crystal; symmetry; case; lab value; functional; remark; highest zone-center phonon [cm-1]
AgBPb; P63/mmc, #194; -; -; LDA; without LO-TO splitting; 517
InGa2As3; P3m1, #156; +1.6% equibiaxial strain in (10-10), other strain components zero; -; PBEsol; without LO-TO splitting; 244
Li6CaCl8; Fm-3m, #225; -; -; LDA; without LO-TO splitting; 393
ReC2; P63/mmc, #194; -; -; PET-OMAD-S (machine-learned potential); without LO-TO splitting; 690
WSeTe; -; sheet; -; PBE; without LO-TO splitting; 273
InGa2Al3Sb6; Cm, #8; -; -; PET-MAD-S 1.6 (machine-learned potential); without LO-TO splitting; 318
Mn2Co4GaSn; R-3m, #166; -; -; MACE-MPA-0 (machine-learned potential); without LO-TO splitting; 238
Al2AsSb; P-4m2, #115; biaxial ε∥ = +1%, (001) plane; -; PBE; without LO-TO splitting; 342
InGaAl2P4; P-4m2, #115; -; -; PBE; without LO-TO splitting; 443
SrCaAsBr; Pmm2, #25; in the unit cell of SrCaAsI; -; r²SCAN; without LO-TO splitting; 219
CoZn; P-6m2, #187; biaxial ε∥ = +2.25%, (0001) plane; -; revPBE; without LO-TO splitting; 271
anatase (TiO2); -; pressure: 6 GPa; TiO2 (anatase, I41/amd) at ambient pressure: highest zone-centre phonon 639 cm⁻¹ (powder, Raman); PBEsol; without LO-TO splitting; 643
Co5Ag6Cu; P3m1, #156; -; -; EAM (force field); without LO-TO splitting; 275
LaYSc2O6; P-3m1, #164; -; -; MACE-MPA-0 (machine-learned potential); without LO-TO splitting; 676
NaAg3Cl4; P-43m, #215; -; -; GFN1-xTB (tight binding); without LO-TO splitting; 227
YScAl2N4; P2/m; -1.5% biaxial strain in the (001) plane, other dimensions held; -; LDA; without LO-TO splitting; 718